Calculated properties

RuGa2 (P4/mmm) was studied in MACE-MPA-0 (machine-learned potential), where its isotropic shear modulus μ (Hill approximation) equals 43.00 GPa, its Young's modulus (Voigt–Reuss–Hill average) equals 113.9 GPa, its elastic stiffness constant C<sub>11</sub> equals 183.1 GPa, its elastic stiffness constant C<sub>12</sub> equals 43.42 GPa, its elastic stiffness constant C<sub>13</sub> equals 84.34 GPa and its elastic stiffness constant C<sub>33</sub> equals 188.9 GPa.

Within MACE-MPA-0 (machine-learned potential), AgCo<sub>2</sub>Cu<sub>2</sub>Al<sub>5</sub> (C2/m, monoclinic) is found to have an isotropic shear modulus μ (Hill approximation) of 64.68 GPa, a Young's modulus (Voigt–Reuss–Hill average) of 165.4 GPa, a Poisson's ratio (Voigt–Reuss–Hill average) of 0.279, a longitudinal sound speed in the polycrystalline material of 6.067 km/s, a shear sound speed (polycrystalline) of 3.360 km/s and a Debye temperature Θ<sub>D</sub> from the average sound velocity of 460.9 K.

vacancy-ordered double perovskite Cs2PtBr6 (Fm-3m) was studied in r2SCAN, where its isotropic shear modulus μ (Hill approximation) equals 6.76 GPa, its Young's modulus (Voigt–Reuss–Hill average) equals 16.98 GPa, its elastic stiffness constant C<sub>11</sub> equals 18.27 GPa, its elastic stiffness constant C<sub>12</sub> equals 8.29 GPa and its elastic stiffness constant C<sub>44</sub> equals 8.28 GPa.

CaTlInPbCl<sub>6</sub> (R3, rhombohedral) was studied in PET-OMat-S (machine-learned potential), where its isotropic shear modulus μ (Hill approximation) equals 6.92 GPa, its Young's modulus (Voigt–Reuss–Hill average) equals 18.75 GPa, its elastic stiffness constant C<sub>11</sub> equals 33.45 GPa, its elastic stiffness constant C<sub>12</sub> equals 21.52 GPa, its elastic stiffness constant C<sub>13</sub> equals 16.00 GPa and its elastic stiffness constant C<sub>33</sub> equals 24.62 GPa.

C<sub>8</sub>H<sub>6</sub>Te<sub>2</sub> (P2<sub>1</sub>/c, monoclinic) was studied in rVV10, where its isotropic shear modulus μ (Hill approximation) equals 5.62 GPa, its Young's modulus (Voigt–Reuss–Hill average) equals 14.71 GPa and its Poisson's ratio (Voigt–Reuss–Hill average) equals 0.309.

Experimentally, NbSi2 (P6222) has a shear modulus of 153.2 GPa (single crystal, resonant ultrasound spectroscopy), a Young's modulus of 362.8 GPa and a Poisson's ratio of 0.18 (295 K, resonant ultrasound). niobium disilicide (P6/mmm, hexagonal) was studied in r2SCAN, where its isotropic shear modulus μ (Hill approximation) equals 52.06 GPa, its Young's modulus (Voigt–Reuss–Hill average) equals 141.3 GPa, its ΔE relative to P6422 equals 509.6 meV/atom and its Poisson's ratio (Voigt–Reuss–Hill average) equals 0.357.

Within PET-OMat-S (machine-learned potential), SrBiFeTiO6 (R3) (remark: not the ground state) is found to have an isotropic shear modulus μ (Hill approximation) of 55.68 GPa, a Young's modulus (Voigt–Reuss–Hill average) of 142.0 GPa, an elastic stiffness constant C<sub>11</sub> of 228.7 GPa, an elastic stiffness constant C<sub>12</sub> of 98.42 GPa, an elastic stiffness constant C<sub>13</sub> of 44.01 GPa and an elastic stiffness constant C<sub>33</sub> of 153.4 GPa.

Within MACE-MPA-0 (machine-learned potential), Ti<sub>2</sub>Ta<sub>2</sub>Nb<sub>2</sub>C<sub>3</sub> (C2/m, monoclinic) is found to have an isotropic shear modulus μ (Hill approximation) of 78.85 GPa, a Young's modulus (Voigt–Reuss–Hill average) of 210.7 GPa, a Poisson's ratio (Voigt–Reuss–Hill average) of 0.336, a longitudinal sound speed in the polycrystalline material of 5.917 km/s, a shear sound speed (polycrystalline) of 2.941 km/s and a Debye temperature Θ<sub>D</sub> from the average sound velocity of 410.1 K.